Within r2SCAN+U, Cs2CoO3 (space group #64) is found to have a bulk modulus of 31 GPa. The (100) surface of LiAgCl4 (space group #15) was studied in r2SCAN+rVV10, where its surface energy γ equals 0.12 J/m². KAg2PS4 (space group #121) was studied in r2SCAN+rVV10, where its computed energy band gap equals 1.52 eV. When it is measured, the optical gap is 2.92 eV (at an unstated temperature, from a Tauc plot). Within HSE06 hybrid DFT, Y3SbO7 (space group #63) is found to have a computed energy band gap of 4.86 eV. Ba4Zr3TiO12 (space group #123) was studied in r2SCAN meta-GGA, where its cell volume per atom equals 14.4 Å3/atom. ZrFe4P2 (space group #136) was studied in r2SCAN meta-GGA, where its largest local moment equals 2.47 Bohr magnetons, its magnetic polarization J equals 1.22 T, its abs(P(E_F)) equals 45 % and its magnetic energy difference ΔE = E_other − E_FM (lowest-energy other order) equals 37 meV per magnetic atom. KBiO2 (space group #15) was studied in r2SCAN meta-GGA, where its cell volume per atom equals 19.1 Å3/atom. In experiments on it, the volume is 18.92 Å³/atom (diffraction). Within HSE06 hybrid DFT, Mg2InAsN4 (space group Pmn21) is found to have a κ_L along the highest-κ_L direction (BTE, HSE06, 300 K) of 43.20 W/m-K. Within r2SCAN meta-GGA, Pd4Ag3 (space group #166) is found to have a crystal density of 11.25 g/cm³, a decomposition energy (negative if stable) of 7 meV per atom, a crystal binding energy relative to isolated atoms of 3.63 eV/atom and a DOS at the Fermi level of 0.71 per eV per atom. Within r2SCAN meta-GGA, the (201) surface of BaRhP (space group #198) is found to have a WF of 2.86 eV. Within r2SCAN meta-GGA, Heusler Co2MnGa (space group #225) is found to have a cell volume per atom of 11.4 Å3/atom. Within r2SCAN+rVV10, the (010) surface of monoclinic double perovskite Sr2ScNbO6 is found to have a surface energy γ of 1.52 J/m².